Computed values

compound & symmetry & case & theory & remark & result & expt. \\
\hline
chalcopyrite CuGaS$_2$ & - & - & AM05 & - & stiffness matrix element C33 118 GPa; stiffness matrix element C44 53.8 GPa; stiffness matrix element C66 53.6 GPa & - \\
Zr$_3$Al & No. 221 & - & MS2 & - & net magnetization 0.0 μ_B/atom & - \\
modified-fluorite RuO$_2$ & - & - & PBE0 & - & heat of formation -1.0 eV per atom & RuO2 (P42/mnm): formation enthalpy -72.8 kcal/mol, or -1.05 eV/atom (298 K) \\
1T-ZrS2 & P-3m1 & - & BLYP & it relaxed far from the starting structure; the highest polar mode's & frequency of the q = 0 transverse optical mode 313 1/cm & - \\
H-phase Ti$_2$CS & - & - & HSE06+D3 & - & bulk modulus K 220 GPa & bulk modulus 191 GPa (powder, synchrotron X-ray diffraction in a diamond anvil cell to 47 GPa) \\
Cd$_4$As$_2$I$_3$ & No. 205 & - & HSE06+D3 & - & heat of formation -0.4 eV per atom & - \\
Cs$_4$Ge(P$_2$Se$_6$)$_2$ & No. 29 & - & revPBE+D3 & - & heat of formation -0.5 eV per atom & - \\
hcp Tc & - & - & r2SCANh & - & Debye temperature (Θ$_D$) 467 K & Debye temperature 422 K (hexagonal) \\
K$_3$Cr$_2$P$_3$S$_{12}$ & No. 14 & - & r2SCAN0 & it relaxed far from the starting structure; in its own antiferromagnetic order & net magnetization 0.0 μ_B/atom & - \\
delta-AlO(OH) & No. 31 & - & r2SCAN & - & calculated E$_{gap}$ 6.9 eV & - \\
Ca3Al2Si3O12 & Ia-3d & - & rVV10 & - & unit-cell parameter a 11.960 Å & a = 11.851 Å (grossular, synthetic) \\
orthorhombic BiTaO$_4$ & - & - & PBE & - & heat of formation -2.2 eV per atom & - \\
trirutile CoTa$_2$O$_6$ & - & - & RPBE & - & volume per atom 12 Å³/atom & volume 11.43 Å³/atom (diffraction) \\
LiCa3OsO6 & R-3c & - & rVV10 & - & unit-cell parameter a 9.339 Å; unit-cell parameter c 10.827 Å & a = 9.274, c = 10.78 Å (290 K, diffraction) \\
CsLu$_7$S$_{11}$ & No. 64 & on the r2SCAN+rVV10 structure & HSE06 & - & calculated E$_{gap}$ 2.8 eV & - \\
Zr$_5$Pb$_3$ & No. 193 & - & PBEsol & - & volume per atom 23 Å³/atom & volume 23.04 Å³/atom (diffraction) \\